crystal; symmetry; case; functional; remark; result; measured
Fe2Mo3O8; P63mc; -; revPBE+D3; D3 may have made this false; "lattice constant a 5.776 Å; lattice constant c 9.955 Å"; a = 5.775, c = 10.064 Å (hexagonal polar, 1.7 K, neutron powder diffraction)
cubic Laves phase GdAl2; -; -; BLYP; -; formation energy -0.52 eV/atom; -
Zn2MoO4(SeO3); P2_1, #4; -; r2SCAN+D4; -; "lattice constant a 5.141 Å; lattice constant b 8.220 Å; lattice constant c 7.175 Å; cell angle β 98.44 degrees"; -
VCl3; R-3; -; PBE; -; spin moment of V 1.75 μB; -
corundum-type Mg4Ta2O9; -; -; LDA; -; computed least direct gap 4.29 eV; -
Tl2O; R-3m, #166; -; revPBE; it relaxed far from the starting structure; formation energy -0.52 eV/atom; formation enthalpy -179 kJ/mol
ferroelectric LiTaO3; -; r2SCAN-optimized structure; r2SCAN0; -; computed least direct gap 6.54 eV; smallest direct gap 4.9 eV (298 K)
AlTi4N3; P63/mmc; -; HSE06; -; "isotropic shear modulus 169 GPa; isotropic Young's modulus 405 GPa; isotropic Poisson's ratio 0.197; elastic constant C11 455 GPa; elastic constant C12 118 GPa; elastic constant C13 113 GPa"; shear modulus 127 GPa (polycrystal, less than 1 vol% TiN), Young's modulus 310 GPa (polycrystal, less than 1 vol% TiN), Poisson's ratio 0.22 (polycrystal, 295 K, ultrasonic pulse-echo)
B2 YRh; -; -; PBE+D3; -; spin moment of Rh 0.00 μB; -
triclinic ZnMoO4; -; -; r2SCAN0; -; computed band gap 6.37 eV; optical gap 3.96 eV (roughly, as the cut-off of a 2 mm thickness, at an unstated temperature, by optical transmission, on a single crystal)
phenacite-type Li2MoO4; -; -; PBE0; -; volume 13.6 Å³/atom; volume 13.49 Å³/atom (150 K, diffraction)
BiCuOSe; P4/nmm, #129; -; revTPSS; -; volume 17.0 Å³/atom; -
orthorhombic CaGeO3 perovskite; -; -; rev-vdW-DF2; -; "elastic constant C33 305 GPa; elastic constant C44 116 GPa; elastic constant C66 135 GPa"; -
C15 HoRh2; -; -; vdW-DF3-opt2; -; volume 17.3 Å³/atom; volume 17.06 Å³/atom (diffraction)
Ba(IO3)2·H2O; C2/c, #15; -; optB88-vdW; -; volume 14.9 Å³/atom; volume 14.91 Å³/atom (diffraction)
U3Si; I4/mcm; -; AM05; -; magnetic moment 0.00 μB/atom; -